At the PET-OMAD-S (machine-learned potential) level, Zr3ScB2C4 (Amm2) shows a G_VRH of 96.03 GPa, a Young's modulus E in the Hill approximation of 243.6 GPa, a highest Γ-point phonon frequency of the simulation cell of 1255 cm⁻¹, an E_mix (ref. Sc2BC2 and Zr2BC2, both I4/mmm) of -9.410 meV per atom, a Poisson's ratio from the Hill-averaged bulk and shear moduli of 0.268 and a vL (polycrystal) of 7.383 km/s.
At the PET-OMat-S (machine-learned potential) level, In4AlPAs4 (Imm2, orthorhombic) shows a G_VRH of 28.76 GPa, a Young's modulus E in the Hill approximation of 73.12 GPa, a highest Γ-point phonon frequency of the simulation cell of 349.7 cm⁻¹, a Poisson's ratio from the Hill-averaged bulk and shear moduli of 0.271, an empirically predicted hardness HV of 4.343 GPa and a vL (polycrystal) of 4.316 km/s.
At the PET-OMAD-S (machine-learned potential) level, ZrTiSi2 (Pmn2_1, orthorhombic) shows a G_VRH of 93.02 GPa and a Young's modulus E in the Hill approximation of 228.9 GPa.
At the DFT (PBEsol) level, MgCdInGa3O8 (R3m) shows a G_VRH of 61.14 GPa, a Young's modulus E in the Hill approximation of 162.8 GPa, a highest Γ-point phonon frequency of the simulation cell of 689.2 cm⁻¹, an E_mix (ref. Mg2InGa3O8 and Cd2InGa3O8, both R-3m) of 10.38 meV per atom, a Poisson's ratio from the Hill-averaged bulk and shear moduli of 0.332 and a vL (polycrystal) of 6.346 km/s.
At the PET-OMAD-S (machine-learned potential) level, Ta3Ge5Si (C2, monoclinic) shows a G_VRH of 110.7 GPa and a Young's modulus E in the Hill approximation of 270.9 GPa.
At the MACE-MPA-0 (machine-learned potential) level, CaMgMn3O8 (Cm, monoclinic) shows a G_VRH of 50.43 GPa, a Young's modulus E in the Hill approximation of 132.6 GPa, a highest Γ-point phonon frequency of the simulation cell of 612.8 cm⁻¹, an E_mix (ref. Ca2Mn3O8 and Mg2Mn3O8, both C2/m) of 20.32 meV per atom, a Poisson's ratio from the Hill-averaged bulk and shear moduli of 0.315 and a vL (polycrystal) of 6.816 km/s.
At the PET-OMAD-S (machine-learned potential) level, TiMo4 (Fmmm) shows a G_VRH of 72.43 GPa, a Young's modulus E in the Hill approximation of 195.7 GPa, a Poisson's ratio from the Hill-averaged bulk and shear moduli of 0.351, a vL (polycrystal) of 5.806 km/s, an aggregate shear-wave velocity VS of 2.784 km/s and a Debye temperature (elastic) of 375.1 K.
At the PET-OMat-S (machine-learned potential) level, CoNiAl2O6 (R3, rhombohedral) shows a G_VRH of 109.0 GPa, a Young's modulus E in the Hill approximation of 276.9 GPa, a highest Γ-point phonon frequency of the simulation cell of 683.1 cm⁻¹, an E_mix (ref. CoAlO3 and NiAlO3, both R-3) of 2.500 meV per atom, a Poisson's ratio from the Hill-averaged bulk and shear moduli of 0.271 and a vL (polycrystal) of 8.404 km/s.
According to SevenNet-0+D3(BJ) (machine-learned potential), TaNb5O15 (P1, triclinic) has a G_VRH of 43.98 GPa, a Young's modulus E in the Hill approximation of 115.5 GPa, a highest Γ-point phonon frequency of the simulation cell of 905.8 cm⁻¹, an E_mix (ref. Ta2O5 and Nb2O5, both Cm) of -3.907 meV per atom, a Poisson's ratio from the Hill-averaged bulk and shear moduli of 0.313 and a vL (polycrystal) of 5.529 km/s.
According to EAM (force field), NiAl5 (P2/m, monoclinic) has a G_VRH of 36.76 GPa, a Young's modulus E in the Hill approximation of 97.92 GPa, a Poisson's ratio from the Hill-averaged bulk and shear moduli of 0.332, a vL (polycrystal) of 6.342 km/s, an aggregate shear-wave velocity VS of 3.181 km/s and a Debye temperature (elastic) of 433.1 K.
According to PET-OMAD-S (machine-learned potential), Ru3Al2Si (P-3m1, trigonal) has a G_VRH of 110.7 GPa, a Young's modulus E in the Hill approximation of 284.7 GPa, a highest Γ-point phonon frequency of the simulation cell of 353.9 cm⁻¹, an E_mix (ref. RuAl and RuSi, both Pm-3m) of -58.35 meV per atom, a Poisson's ratio from the Hill-averaged bulk and shear moduli of 0.286 and a vL (polycrystal) of 6.645 km/s.
According to SevenNet-0+D3(BJ) (machine-learned potential), HfTiN2Br2 (P2_1/m, monoclinic) has a G_VRH of 24.85 GPa, a Young's modulus E in the Hill approximation of 62.23 GPa, a highest Γ-point phonon frequency of the simulation cell of 687.3 cm⁻¹ and a Poisson's ratio from the Hill-averaged bulk and shear moduli of 0.252.
At the PET-OMat-S (machine-learned potential) level, TaNbTe8 (P422, tetragonal) shows a G_VRH of 11.79 GPa, a Young's modulus E in the Hill approximation of 30.99 GPa, a highest Γ-point phonon frequency of the simulation cell of 211.8 cm⁻¹, a Poisson's ratio from the Hill-averaged bulk and shear moduli of 0.314, a vL (polycrystal) of 2.464 km/s and an aggregate shear-wave velocity VS of 1.284 km/s.
At the DFT (PBEsol) level, Ge4S2SeTe (Cm, monoclinic) shows a G_VRH of 17.47 GPa, a Young's modulus E in the Hill approximation of 46.58 GPa, a Poisson's ratio from the Hill-averaged bulk and shear moduli of 0.333, a vL (polycrystal) of 3.612 km/s and an aggregate shear-wave velocity VS of 1.806 km/s.
According to PET-OMAD-S (machine-learned potential), InGaS3 (C2/m, monoclinic) has a G_VRH of 24.21 GPa, a Young's modulus E in the Hill approximation of 64.11 GPa, a Poisson's ratio from the Hill-averaged bulk and shear moduli of 0.324, a vL (polycrystal) of 4.627 km/s, an aggregate shear-wave velocity VS of 2.360 km/s and a Debye temperature (elastic) of 283.3 K.
At the DFT (PBEsol) level, Hg3ZnSeSTe2 (Cm, monoclinic) shows a G_VRH of 16.02 GPa, a Young's modulus E in the Hill approximation of 43.37 GPa, a highest Γ-point phonon frequency of the simulation cell of 250.1 cm⁻¹, an E_mix (ref. Hg3ZnSe2Te2 and Hg3ZnS2Te2, both Cm) of 3.083 meV per atom, a Poisson's ratio from the Hill-averaged bulk and shear moduli of 0.353 and a vL (polycrystal) of 3.082 km/s.
At the PET-OMat-S (machine-learned potential) level, PdNiSi2 (P2_1/m, monoclinic) shows a G_VRH of 54.56 GPa and a Young's modulus E in the Hill approximation of 146.2 GPa.
According to MACE-MPA-0+D3(BJ) (machine-learned potential), SnGe2SiO8 (Pm, monoclinic) has a G_VRH of 131.0 GPa, a Young's modulus E in the Hill approximation of 328.8 GPa, a Poisson's ratio from the Hill-averaged bulk and shear moduli of 0.255, a vL (polycrystal) of 8.197 km/s, an aggregate shear-wave velocity VS of 4.703 km/s and a Debye temperature (elastic) of 726.5 K.
According to PET-OMat-S (machine-learned potential), Mg2Y4Ni2CuAg (Amm2, orthorhombic) has a G_VRH of 22.50 GPa, a Young's modulus E in the Hill approximation of 60.21 GPa, a highest Γ-point phonon frequency of the simulation cell of 211.4 cm⁻¹, an E_mix (ref. MgY2NiAg and MgY2NiCu, both Cmmm) of 3.151 meV per atom, a Poisson's ratio from the Hill-averaged bulk and shear moduli of 0.338 and a vL (polycrystal) of 4.166 km/s.
At the rigid-ion Morse (force field) level, cubic BaSnO3 (Pm-3m) shows a G_VRH of 92.23 GPa, a Young's modulus E in the Hill approximation of 230.7 GPa, a stiffness matrix element C11 of 267.3 GPa, a stiffness matrix element C12 of 97.51 GPa, a stiffness matrix element C44 of 97.49 GPa and a Poisson's ratio from the Hill-averaged bulk and shear moduli of 0.251. In the lab, it shows a shear modulus of 99.9 GPa (ceramic, 298 K, 95% dense), a Young's modulus of 244 GPa (powder, ultrasonic pulse-echo) and a Poisson's ratio of 0.221 (polycrystal, 95% dense, ultrasonic pulse-echo).
At the DFT (PBEsol) level, Li3TlTe3 (Pm-3m, cubic) shows a G_VRH of 10.44 GPa, a Young's modulus E in the Hill approximation of 28.12 GPa, a stiffness matrix element C11 of 64.00 GPa, a stiffness matrix element C12 of 13.69 GPa and a stiffness matrix element C44 of 5.25 GPa.
According to rigid-ion Morse (force field), Mg2SnSiO6 (R3, rhombohedral) has a G_VRH of 74.29 GPa, a Young's modulus E in the Hill approximation of 193.5 GPa, a highest Γ-point phonon frequency of the simulation cell of 830.1 cm⁻¹, a Poisson's ratio from the Hill-averaged bulk and shear moduli of 0.302, a vL (polycrystal) of 7.477 km/s and an aggregate shear-wave velocity VS of 3.980 km/s.
At the EAM (force field) level, Cu4Al3 (R-3m, rhombohedral) shows a G_VRH of 25.46 GPa, a Young's modulus E in the Hill approximation of 69.36 GPa, a stiffness matrix element C11 of 118.9 GPa, a stiffness matrix element C12 of 65.57 GPa, a stiffness matrix element C13 of 62.70 GPa and a stiffness matrix element C33 of 136.3 GPa.
According to PET-OMAD-S (machine-learned potential), RbBa2PCl2 (P-6m2) has a G_VRH of 14.78 GPa, a Young's modulus E in the Hill approximation of 37.21 GPa, a stiffness matrix element C11 of 48.44 GPa, a stiffness matrix element C12 of 20.51 GPa, a stiffness matrix element C13 of 10.31 GPa and a stiffness matrix element C33 of 52.54 GPa.
At the PET-OMat-S (machine-learned potential) level, Mn4SbAs3 (P-6m2, hexagonal) shows a G_VRH of 35.44 GPa, a Young's modulus E in the Hill approximation of 86.18 GPa, a highest Γ-point phonon frequency of the simulation cell of 248.9 cm⁻¹, a Poisson's ratio from the Hill-averaged bulk and shear moduli of 0.216, a vL (polycrystal) of 3.785 km/s and an aggregate shear-wave velocity VS of 2.279 km/s.
According to PET-OMat-S (machine-learned potential), Pt3PdBi8 (R-3) has a G_VRH of 16.77 GPa, a Young's modulus E in the Hill approximation of 46.49 GPa, a stiffness matrix element C11 of 88.58 GPa, a stiffness matrix element C12 of 53.98 GPa, a stiffness matrix element C13 of 60.06 GPa and a stiffness matrix element C33 of 85.18 GPa.
At the SevenNet-0 (machine-learned potential) level, Mn2PtNi9 (Cmmm, orthorhombic) shows a G_VRH of 59.97 GPa, a Young's modulus E in the Hill approximation of 162.9 GPa, a Poisson's ratio from the Hill-averaged bulk and shear moduli of 0.358, a vL (polycrystal) of 5.207 km/s, an aggregate shear-wave velocity VS of 2.445 km/s and a Debye temperature (elastic) of 363.1 K.
At the DFT-LDA level, Bi4SSe5 (C2/m, monoclinic) shows a G_VRH of 27.93 GPa and a Young's modulus E in the Hill approximation of 69.56 GPa.
According to PET-OMat-S (machine-learned potential), IrRh2Al3 (C2/m, monoclinic) has a G_VRH of 93.93 GPa, a Young's modulus E in the Hill approximation of 243.9 GPa, a Poisson's ratio from the Hill-averaged bulk and shear moduli of 0.298, a vL (polycrystal) of 5.784 km/s, an aggregate shear-wave velocity VS of 3.102 km/s and a Debye temperature (elastic) of 432.3 K.
At the PET-OMat-S (machine-learned potential) level, NiPt3As8 (R-3, rhombohedral) shows a G_VRH of 69.39 GPa, a Young's modulus E in the Hill approximation of 176.9 GPa, a highest Γ-point phonon frequency of the simulation cell of 283.2 cm⁻¹, an E_mix (ref. PtAs2 and NiAs2, both Pa-3) of 12.44 meV per atom, a Poisson's ratio from the Hill-averaged bulk and shear moduli of 0.275 and a vL (polycrystal) of 4.837 km/s.
According to PET-OMAD-S (machine-learned potential), Pt (Fm-3m) has a G_VRH of 39.67 GPa, a Young's modulus E in the Hill approximation of 113.3 GPa, a stiffness matrix element C11 of 296.9 GPa, a stiffness matrix element C12 of 246.9 GPa, a stiffness matrix element C44 of 54.09 GPa and a Poisson's ratio from the Hill-averaged bulk and shear moduli of 0.428. Experimentally, it has a shear modulus of 64.2 GPa, a Young's modulus of 172 GPa (fcc), a C11 of 346.7 GPa (single crystal, 300 K), a C12 of 251 GPa (fcc), a C44 of 76.5 GPa (single crystal, 300 K) and a Poisson's ratio of 0.38 (293 K).
According to DFT (PBE), KNaZn2F6 (Fm-3m, cubic) has a G_VRH of 31.45 GPa, a Young's modulus E in the Hill approximation of 82.40 GPa, a highest Γ-point phonon frequency of the simulation cell of 516.5 cm⁻¹, a Poisson's ratio from the Hill-averaged bulk and shear moduli of 0.310, a vL (polycrystal) of 5.552 km/s and an aggregate shear-wave velocity VS of 2.913 km/s.